Calculated properties

RbNiF3 (Pm-3m); LAK; cell volume per atom 13.6 A^3/atom [observed: RbNiF3 (P63/mmc): volume = 14.10 Å³/atom (diffraction)]
Ru2CTe (Pmn21, #31), (001) in-plane biaxial strain of +0.8%; DFT-PBE; mean density of states in a window of roughly ±0.2 eV centred on EF 0.596 states/eV per atom; strain energy Es 1.338 meV/atom; mean biaxial stress (tension positive) 1.612 GPa
HfCoGa (P-62m), -1.5% biaxial strain in the (10-10) plane; optB88-vdW; calculated E_gap 0.00 eV
Al3As2Sb (P3m1, #156), (11-20) in-plane biaxial strain of -4.5%; DFT-PBEsol; cell volume per atom 23.8 A^3/atom
Na2SnO2 (P212121); SevenNet-l3i5+D3(BJ) (machine-learned potential); bulk elastic modulus 35 GPa
In5GaTe2Se4, atomically thin sheet, strained -1.5% along both in-plane axes; DFT-PBEsol (remark: doubtful); VBM depth below vacuum 5.33 eV
B1 barium selenide; PET-MAD-S 1.6 (machine-learned potential); cell volume per atom 36.5 A^3/atom [observed: volume = 35.94 Å³/atom (diffraction)]
CuO (Fm-3m), at 4 GPa; DFT-PBE; cell volume per atom 9.4 A^3/atom [observed: CuO (C2/c) at ambient pressure: volume = 10.11 Å³/atom (diffraction)]
Ga2O3 (R-3); DFT-PBEsol; ρ_calc 6.104 g/cm^3; mean nearest-neighbour distance 1.918 angstrom; cell parameter a 5.040 angstrom; unit-cell edge length c 13.91 angstrom; ⟨d⟩ from the Ga site to its 6 NNs 2.014 angstrom [observed: Ga2O3 (α, R-3c): density = 6.46 g/cm³]
ordered GaP0.5As0.25Sb0.25 (Amm2, #38), using the In4P2AsSb cell parameters; PET-OMat-S (machine-learned potential); G_Hill 26.89 GPa; polycrystalline Young's modulus (Hill) 52.86 GPa; Hill-averaged Poisson ratio -0.017; vL (polycrystal) 3.750 km/s; aggregate shear-wave velocity VS 2.674 km/s; Debye temperature from elastic constants 278.5 K
cubic lead titanate (Pm-3m, #221); PET-MAD-S 1.6+D3(BJ) (machine-learned potential); cell volume per atom 12.1 A^3/atom [observed: PbTiO3 (P4mm): volume = 12.67 Å³/atom (158 K, diffraction)]
ordered GaP0.4As0.6 (Imm2, #44), uniaxial strain ε = +1% along [010]; GFN1-xTB (tight binding); cell volume per atom 23.4 A^3/atom
YScIn2N4 (Pmm2, #25), ε = +1.6% along [100], all other strain components zero; DFT-PBE; mean nearest-neighbour distance 2.332 angstrom; d_min(Sc–first shell) 2.276 angstrom; longest Sc bond length in the first coordination shell 2.373 angstrom
Pt2Cu3Al3 (P-6m2, #187); DFT-PBEsol; calculated E_gap 0.00 eV
Nb4TaVC2N4 (Cm, #8), ε = +2% along [100], all other strain components zero; DFT-PBEsol; mean density of states in a window of roughly ±0.4 eV centred on EF 0.486 states/eV per atom; strain energy Es 6.875 meV/atom; longitudinal stress in uniaxial tension (+) or compression (−) 10.50 GPa
WNbSe2Te2 (P3m1, #156); rev-vdW-DF2; cell volume per atom 24.5 A^3/atom